Calculated properties

With GGA-PBEsol, we obtain for ordered Ga₀.₂Al₀.₈As₀.₆Sb₀.₄(112̄0) surface (R3m) (d_slab = 4.2 Å) a conduction band minimum below the vacuum level of 3.82 eV. Calculations on MgInAlO₄(112̄0) surface (R3m) (d_slab = 8.2 Å) with GGA-PBEsol yield a conduction band minimum below the vacuum level of 3.87 eV. With GGA-PBE, we obtain for ordered In₀.₄Ga₀.₂Al₀.₄Sb(112̄0) surface (R3m) (d_slab = 9.0 Å) a conduction band minimum below the vacuum level of 3.90 eV. With GGA-PBEsol, we obtain for ordered In₀.₅Ga₀.₅Te(112̄0) surface (R3̄m) (d_slab = 8.6 Å) a conduction band minimum below the vacuum level of 4.91 eV. Calculations on cotunnite-type CaH₂(010) surface (d_slab = 3.5 Å) with HSE06@PBE yield a conduction band minimum below the vacuum level of 1.32 eV. Calculations on Li₂NbBiO₆(112̄0) surface (R3̄) (d_slab = 5.2 Å) with GGA-PBE yield a conduction band minimum below the vacuum level of 5.39 eV. With GGA-PBEsol, we obtain for Li₂GeO₃(100) surface (Cmc2₁) (d_slab = 4.8 Å) a conduction band minimum below the vacuum level of 2.20 eV. Calculations on an ultrathin sheet of GaS (P6̄m2) (2-layer-thick film) with r2SCAN+rVV10 yield a conduction band minimum below the vacuum level of 3.83 eV. With PBE+D3(BJ), we obtain for the (10-11) surface of CaCd2Sb2 (P-3m1) (14.2 Å film) a conduction band minimum below the vacuum level of 3.87 eV. With r2SCAN+D3(BJ), we obtain for V_Te (q = 0) (next to 3 Bi and 3 Sb) in a sheet of BiSbTe₃ (periodic cell with 35 atoms) a conduction band minimum below the vacuum level of 4.24 eV. Calculations on an ultrathin sheet of HfSSe with LAK yield a conduction band minimum below the vacuum level of 4.88 eV. With HSE06+D3(BJ), we obtain for an ultrathin sheet of 4H-SnS₂ (4-layer-thick film) a conduction band minimum below the vacuum level of 5.13 eV. When SnS2 (P-3m1) is measured, the electron affinity is 4.16 eV (single crystal, 300 K, slight surface contamination, possible band bending, XPS and IPES). Calculations on Sr₂TiSnO₆(100) surface (I4/m) (d_slab = 11.2 Å) with GGA-PBEsol yield a conduction band minimum below the vacuum level of 3.60 eV. Calculations on InAl₂PAs₂(010) surface (Cm) (d_slab = 4.1 Å) with GGA-PBEsol yield a conduction band minimum below the vacuum level of 3.74 eV. Calculations on ordered Sn₀.₅Si₀.₅O₂(100) surface (P4̄2₁m) (d_slab = 9.1 Å) with DFT-LDA yield a conduction band minimum below the vacuum level of 5.98 eV. Calculations on AlN(110) surface (F4̄3m) (d_slab = 15.5 Å) with GGA-PBE yield a conduction band minimum below the vacuum level of 2.78 eV. Experiment gives AlN (wurtzite, P63mc) an electron affinity of 1.9 eV (298 K). Calculations on a (112̄0)-cut slab of ordered Mg₀.₅Zn₀.₅O (~8 Å slab cut parallel to the {110} planes of the cubic parent structure) with r2SCAN+rVV10 yield a conduction band minimum below the vacuum level of 3.49 eV. With HSE, we obtain for Ga₃PSb₂(100) surface (I4̄m2) (d_slab = 4.2 Å) a conduction band minimum below the vacuum level of 3.83 eV. Calculations on Ge₅Si(010) surface (Imm2) (18.1 Å thick hydrogen-passivated film) with DFT-LDA yield a conduction band minimum below the vacuum level of 3.84 eV. With r²SCAN, we obtain for B4 MgSe(112̄0) surface (d_slab = 8.4 Å) a conduction band minimum below the vacuum level of 3.05 eV. With GGA-PBE, we obtain for MgTaNbO₆(100) surface (P4₂nm) (d_slab = 9.5 Å) a conduction band minimum below the vacuum level of 5.05 eV. With r²SCAN, we obtain for an ultrathin sheet of orthorhombic GeSe (3-layer-thick film) a conduction band minimum below the vacuum level of 3.58 eV. In experiments on GeSe (Pnma), the electron affinity is 4.27 eV (ionisation energy less the band gap). With GGA-PBEsol, we obtain for the (10-10) surface of wurtzite SiGe (P63mc) (6.8 Å film, hydrogen-capped) a conduction band minimum below the vacuum level of 3.56 eV. Calculations on Cd₂ZnS₂Se(100) surface (Imm2) (d_slab = 6.1 Å) with GGA-PBEsol yield a conduction band minimum below the vacuum level of 4.02 eV. With GGA-PBE, we obtain for InSb(110) surface (d_slab = 7.0 Å) a conduction band minimum below the vacuum level of 4.27 eV. When it is measured, the electron affinity is 4.59 eV (single crystal, (110) face, photoelectric threshold minus gap). With PBE0@PBE, we obtain for an ultrathin sheet of MoSSe (P3̄m1) (1 ML) (remark: doubtful) a conduction band minimum below the vacuum level of 3.66 eV. With r²SCAN, we obtain for AlBN₂(112̄0) surface (R3m) (d_slab = 5.7 Å) a conduction band minimum below the vacuum level of 2.33 eV. Calculations on the (11-20) surface of ferroelectric LiTaO3 (R3c) (10.2 Å film) with DFT-LDA yield a conduction band minimum below the vacuum level of 3.81 eV. With GGA-PBE, we obtain for chalcopyrite CuAlS₂(110) surface (I4̄2d) (d_slab = 7.5 Å) a conduction band minimum below the vacuum level of 3.73 eV. Calculations on an ultrathin sheet of HfPtSSe₃ (Pm) (1 ML) with DFT-LDA (remark: doubtful) yield a conduction band minimum below the vacuum level of 5.12 eV. Calculations on a sheet of 3R-WS2 (R3m) (3 layers) with PBE+D3(BJ) (remark: doubtful) yield a conduction band minimum below the vacuum level of 3.89 eV. Calculations on an ultrathin sheet of CuI (P3m1) (1 ML) with r2SCAN+D3(BJ) yield a conduction band minimum below the vacuum level of 2.31 eV. In experiments on CuI (F-43m), the electron affinity is 2.1 eV.